Simulation summary

Crystal	Space group	Functional	Calculated minimum direct band gap [eV]	observed
trigonal Se	P3221	HSEsol	1.93	smallest direct gap 1.95 eV (at an unstated temperature)